Al4 Ba1 Se7 (Pc, #7) by RPBE => lattice constant a 7.840 Å, lattice constant b 6.773 Å, lattice constant c 15.300 Å, cell angle β 120.73 degrees
o-silicon monophosphide by r²SCANh => formation energy -0.2 eV per atom [experimental value: formation enthalpy -61.9 kJ/mol (298 K)]
gamma′-trinickel aluminide by AM05 => isotropic shear modulus 97.6 GPa, isotropic Young's modulus 253 GPa, isotropic Poisson's ratio 0.296, elastic constant C11 276 GPa, elastic constant C12 172 GPa, elastic constant C13 172 GPa [experimental value: shear modulus 77.3 GPa (L1_2), Young's modulus 200 GPa, Poisson's ratio 0.308 (γ', polycrystalline average), C11 223 GPa (L1_2, single crystal, 298 K), C12 148 GPa (γ')]
Fe3 Y1 (R-3m, #166) by r²SCAN+D4 => lattice constant a 5.172 Å, lattice constant c 24.308 Å [experimental value: a = 5.133, c = 24.6 Å (PuNi3 type)]
Be2C (Fm-3m) by r²SCANh => calculated band gap 2.0 eV
Th7Rh3 (P63mc) by BEEF-vdW => volume 28 Å³ per atom [experimental value: volume 27.40 Å³/atom (diffraction)]
B2 ScRh by AM05 => formation energy -1.0 eV per atom [experimental value: formation enthalpy -189 kJ/mol (powder, direct synthesis calorimetry)]
xenotime thulium orthophosphate by B3LYP => highest phonon at Γ with LO-TO splitting 1185 cm⁻¹
Pd2Al (Pnma) by OFR2 => formation energy -0.8 eV per atom
K1 P3 Si2 (C2/c, #15) by r2SCAN => volume 23 Å³ per atom [experimental value: volume 22.44 Å³/atom (296 K, diffraction)]
tin hexaselenohypodiphosphate (Sn2P2Se6) (P21/c, #14) by HSE06, corrected for spin-orbit coupling => calculated least direct gap 2.08 eV [experimental value: band gap 1.73 eV (single crystal)]
Al3 H3 Mn2 O14 Si3 (P21/m, #11) by PBE0 => bulk modulus 139 GPa
erbium(III) chloride (ErCl3) (C2/m, #12) by PBE => formation energy -2.3 eV per atom [experimental value: formation enthalpy -998.7 kJ/mol (298 K)]
NdPO4 (P21/c) by vdW-DF2 => volume 13 Å³ per atom [experimental value: volume 12.14 Å³/atom (diffraction)]
pyrochlore yttrium dititanate (Fd-3m, #227) by PBE => lattice constant a 10.157 Å [experimental value: a = 10.09 Å (pyrochlore, X-ray diffraction)]
beta-Bi2Mo2O9 by r²SCANh => electronic permittivity 4.68